{"formula": "ordered In0.6Al0.4P", "sg": "R3m, rhombohedral", "xc": "PBE+D3(BJ)", "computed Eg^dir [eV]": 1.244, "lab value": "In0.6Al0.4P (alloy, P63mc): band gap 2.23 eV (nanostructure, 300 K, photoluminescence)"}
{"formula": "Cu2WS4", "sg": "P-42m", "case": "-3% biaxial strain in the (001) plane", "xc": "PET-OMAD-S+D3(BJ) (machine-learned potential)", "volume per atom [Å^3/atom]": 18.7}
{"formula": "ordered Ge0.5Si0.5O2", "sg": "Cmmm, orthorhombic", "case": "+2% uniaxial strain along [010]", "xc": "HSE06 hybrid DFT", "computed energy gap [eV]": 4.49}
{"formula": "Ta3V3GaGe", "sg": "R3", "case": "at 20 GPa", "xc": "PET-MAD-S 1.6 (machine-learned potential)", "volume per atom [Å^3/atom]": 13.8}
{"formula": "ordered Zr0.5Ti0.5Se2", "sg": "P-4m2, tetragonal", "case": "at 4.5 GPa", "xc": "DFT (PBE)", "remark": "doubtful", "density of states within about 0.2 eV of the Fermi energy [states/eV per atom]": 0.121}
{"formula": "orthorhombic NiSiTi", "xc": "r2SCAN meta-GGA", "density of states within about 0.4 eV of the Fermi energy [states/eV per atom]": 0.477}
{"formula": "COW2", "sg": "P-6m2, hexagonal", "case": "on the lattice of Nb2CO", "xc": "DFT (PBE)", "computed energy gap [eV]": 0.00}
{"formula": "ferruccite (sodium fluoborate)", "xc": "DFT-LDA", "remark": "doubtful", "hole conductivity effective mass (directional harmonic mean) [m₀]": 4.929}
{"formula": "ordered ZnS0.25Se0.75", "sg": "Pm, monoclinic", "xc": "r2SCAN meta-GGA", "crystal density [g/cm^3]": 5.027, "nearest-neighbor distance averaged over all atoms [angstrom]": 2.394}
{"formula": "BiNaOTe", "sg": "P4/nmm, tetragonal", "xc": "DFT (PBEsol)", "formation energy [eV per atom]": -0.79}
{"formula": "CrN (chromium mononitride)", "sg": "I4/mmm, tetragonal", "case": "+1.2% shear strain between [100] and [001]", "xc": "DFT (PBEsol)", "largest local spin magnetic moment μ_spin [Bohr magnetons]": 1.870, "E(ε) − E(0) [meV per atom]": 0.334, "tangential stress [GPa]": 1.038, "lab value": "unstrained CrN (orthorhombic antiferromagnetic, Pnma): ordered moment 2.36 μB (for Cr, neutron diffraction)"}
{"formula": "AlB2-type VB2", "sg": "P6/mmm", "case": "-1.6% uniaxial strain along [1-100]", "xc": "DFT (PBE)", "average lateral strain [%]": 0.297}
{"formula": "Fe3Al (triiron aluminide)", "sg": "Fm-3m, cubic", "case": "at 5 GPa", "xc": "DFT-LDA", "net magnetization [μB per atom]": 1.36, "lab value": "Fe3Al (Fm-3m) at ambient pressure: saturation moment per atom 1.3 μB"}
{"formula": "ordered Cd0.5Zn0.5F2", "case": "nanosheet, +3.6% uniaxial strain along a shortest lattice vector", "xc": "PBE+SOC", "E_vac − E_CBM [eV]": 4.65}
{"formula": "Al2HfO6Sr", "sg": "R32, rhombohedral", "xc": "DFT-LDA", "remark": "doubtful: it includes the strain energy of another functional's geometry", "formation energy [eV per atom]": -3.64}
{"formula": "Mg3NiO4", "sg": "Pm-3m, cubic", "xc": "r2SCAN meta-GGA", "unit-cell parameter a [angstrom]": 4.181, "crystal density [g/cm^3]": 4.443, "nearest-neighbor distance averaged over all atoms [angstrom]": 2.091}
{"formula": "BiLiO2", "sg": "R-3m, rhombohedral", "xc": "DFT (PBE)", "remark": "without LO-TO splitting", "highest optical phonon frequency at Γ [cm-1]": 406}
{"formula": "Ge2As2Te5", "sg": "P-3m1", "case": "at 0.5 GPa", "xc": "HSE06@PBE", "remark": "doubtful: the step to a band edge, which was taken from another method's bands, may not hold here", "computed Eg^dir [eV]": 0.538}
{"formula": "Nb2TiVO8", "sg": "Cmm2", "xc": "DFT (PBEsol)", "net magnetization [μB per atom]": 0.24}
{"formula": "FeMn2Ni", "sg": "P4/mmm, tetragonal", "xc": "DFT (PBE)", "volume per atom [Å^3/atom]": 10.6}
{"formula": "TiSiO4", "sg": "F-43m", "case": "+1.5% biaxial strain in the (001) plane", "xc": "DFT (PBEsol)", "volume per atom [Å^3/atom]": 20.9}
{"formula": "ordered Ge1.5Si1.5N4", "sg": "Imm2, orthorhombic", "case": "+1.5% biaxial strain in the (100) plane", "xc": "r2SCAN meta-GGA", "hole conductivity effective mass (directional harmonic mean) [m₀]": 0.756, "E(ε) − E(0) [meV per atom]": 8.135, "average in-plane normal stress (+ tensile, − compressive) [GPa]": 9.841}
{"formula": "Al2BaO6Zr", "sg": "P4/mmm, tetragonal", "xc": "r2SCAN meta-GGA", "crystal density [g/cm^3]": 6.007, "nearest-neighbor distance averaged over all atoms [angstrom]": 1.998, "unit-cell parameter a [angstrom]": 3.744, "cell parameter along the c axis [angstrom]": 7.463, "mean Zr-site bond distance (CN = 12) [angstrom]": 2.519}
{"formula": "alpha-quartz SiO2", "sg": "P3221", "case": "+3% uniaxial strain along [1-100]", "xc": "HSE06 hybrid DFT", "computed energy gap [eV]": 7.51, "lab value": "unstrained SiO2 (quartz, P3121): band gap 9.0 eV (approximate)"}